First-principles data

Q: What does HSE06 give for Li4Ni3F12 (R-3)?
A: The HSE06 band gap is 2.14 eV.

In the lab, Sr2CuO2Cl2 (I4/mmm) shows an optical gap of 2.0 eV (roughly, at the peak of the charge-transfer exciton, at an unstated temperature, from the optical absorption spectrum).
Task: estimate the HSE06 result for Sr$_2$CuO$_2$Cl$_2$ (SCOC) (I4/mmm, tetragonal).
Answer: HSE06 band gap 2.75 eV

Task: estimate the HSE06 result for RbCu(SO4)2 (P321).
Answer: HSE06 band gap 1.54 eV

Task: estimate the HSE06 result for ZnMnO2 (Pmn21).
Answer: HSE06 band gap 1.82 eV

Task: estimate the HSE06 result for SrCoN (P42/mmc).
Answer: HSE06 band gap 0.62 eV

Q: What does HSE06 give for NaV$_2$F$_6$ (P4$_2$/mnm, tetragonal)?
A: The HSE06 band gap is 1.04 eV.

Q: What does HSE06 give for NaCr$_5$Se$_8$ (C2/m, monoclinic)?
A: The HSE06 band gap is 0.53 eV.

Q: What does HSE06 give for scheelite gadolinium chromate(V)?
A: The HSE06 band gap is 1.89 eV.

Q: What does HSE06 give for Cs$_2$NaMnBr$_6$ (I4/mmm, tetragonal)?
A: The HSE06 band gap is 0.68 eV.

Q: What does HSE06 give for KFe$_3$O$_5$ (R32, rhombohedral)?
A: The HSE06 band gap is 3.36 eV.

Task: estimate the HSE06 result for SrMn$_2$N$_2$ (P$\bar{3}$m1, trigonal).
Answer: HSE06 band gap 1.18 eV

Q: What does HSE06 give for Na3Fe2O5 (P1)?
A: The HSE06 band gap is 1.54 eV.

Q: What does HSE06 give for MnRuCl$_6$ (C2/c, monoclinic)?
A: The HSE06 band gap is 0.48 eV.

Q: What does HSE06 give for calcite-type VBO3 (R-3c)?
A: The HSE06 band gap is 2.81 eV.

Q: What does HSE06 give for LiFeCr$_4$Se$_8$ (F$\bar{4}$3m, cubic)?
A: The HSE06 band gap is 0.94 eV.

Task: estimate the HSE06 result for Ca$_2$CoSiO$_6$ (P2$_1$/c, monoclinic).
Answer: HSE06 band gap 2.05 eV

Task: estimate the HSE06 result for Na$_3$Al$_2$Sn$_2$Bi (Cmcm, orthorhombic).
Answer: HSE06 band gap 0.00 eV

Task: estimate the HSE06 result for CrVO$_3$ (R3c, rhombohedral).
Answer: HSE06 band gap 2.13 eV

Q: What does HSE06 give for Na$_3$GdO$_3$ (Pm$\bar{3}$m, cubic)?
A: The HSE06 band gap is 2.66 eV.

Task: estimate the HSE06 result for AgNiF$_4$ (P2$_1$/c, monoclinic).
Answer: HSE06 band gap 0.18 eV

Q: What does HSE06 give for NiNbS$_2$ (P6$_3$mc, hexagonal)?
A: The HSE06 band gap is 0.00 eV.

Experiment gives CaCuO2 (P4/mmm) a band gap of 1.5 eV.
Q: What does HSE06 give for CaCuO$_2$ (Cmcm, orthorhombic)?
A: The HSE06 band gap is 3.52 eV.

Task: estimate the HSE06 result for Ni$_3$Fe$_2$TiO$_8$ (R$\bar{3}$m, rhombohedral).
Answer: HSE06 band gap 2.70 eV

Task: estimate the HSE06 result for zinc-blende cobalt monoxide.
Answer: HSE06 band gap 2.37 eV